{"formula": "W₂B (tungsten hemiboride)", "sg": "I4/mcm, no. 140", "case": "[100] axis strained uniaxially by +3%", "xc": "DFT-HSE06", "theoretical Eg [eV]": 0.00, "measured": "unstrained W2B (I4/mcm): band gap = 0 eV (a metal, no gap)"}
{"formula": "1T-chromium ditelluride", "xc": "BEEF-vdW", "theoretical Eg [eV]": 0.00}
{"formula": "BaTiN₂", "sg": "I4̄2d, no. 122", "xc": "r²SCAN+D3(BJ)", "theoretical Eg [eV]": 2.16}
{"formula": "tetragonal SnTiO3", "sg": "P4mm", "xc": "DFT-r2SCAN", "theoretical Eg [eV]": 1.22, "measured": "SnTiO3 (R-3): band gap = 1.82 eV (powder, diffuse reflectance)"}
{"formula": "TeP₂O₆F₂", "sg": "P3̄, no. 147", "case": "under biaxial strain of -1% in the (0001) plane", "xc": "rVV10", "theoretical Eg [eV]": 3.73}
{"formula": "Cu₂ZnSiS₂Se₂", "sg": "Fmm2, no. 42", "case": "biaxially strained by -3% in the (001) plane, cell otherwise fixed", "xc": "DFT-HSE06", "theoretical Eg [eV]": 2.27}
{"formula": "CdIn2SnAs4", "sg": "I-42m", "xc": "r²SCAN+D3(BJ)", "theoretical Eg [eV]": 0.00}
{"formula": "MgCd3O4", "sg": "P-43m", "xc": "GAM", "theoretical Eg [eV]": 0.66}